DFT results

- Hg3Se2Te in P3m1: DFT (LDA) (remark: without LO-TO splitting) top zone-centre optical mode 179 cm-1
- MgCdCl4, sheet, -1% uniaxial strain in its plane, at right angles to a shortest lattice vector: PBE+D3(BJ) IP 7.91 eV
- rhombohedral DyTlSeTe in R3m, No. 160: MACE-MPA-0 (machine-learned potential) VRH shear modulus G 19.69 GPa, E$_{VRH}$ 49.14 GPa, elastic stiffness coefficient c$_{11}$ 60.75 GPa, elastic stiffness coefficient c$_{12}$ 14.82 GPa, elastic stiffness coefficient c$_{13}$ 21.25 GPa, elastic stiffness coefficient c$_{33}$ 56.16 GPa
- defect chalcopyrite cadmium indium telluride in I$\bar{4}$, No. 82: HSE06@PBE calculated band gap E$_{g}$ 1.51 eV; vs lab value: band gap 1.27 eV (optical absorption)
- trigonal ordered Ga$_{0.5}$Al$_{0.5}$P in P3m1, No. 156: DFT-PBE average volume per atom 20.9 Å³ per atom
- CuGaCr2Se6 in R3, +1% uniaxial strain along [0001]: DFT-PBEsol average volume per atom 19.4 Å³ per atom
- ScSb3Se2Te4 in R3m: DFT (LDA) (remark: doubtful: it includes the strain energy of another functional's geometry) E$_{form}$ -0.44 eV atom⁻¹
- rhombohedral CaZnO$_{2}$ in R3m, No. 160, R3m order with 38% unlike pairs: rigid-ion Morse (force field) K$_{0}$ 141 GPa